Computed values

LiBS$_{2}$ (lithium metathioborate) [R3m, No. 160] / SevenNet-l3i5 (machine-learned potential) / average volume per atom: 14.9 Å³ per atom
hexagonal ReB2 [P63/mmc], -1% uniaxial strain along [1-100] / PBEsol / average volume per atom: 9.0 Å³ per atom; vs measured: unstrained ReB2 (P63/mmc): volume = 9.08 Å³/atom (diffraction)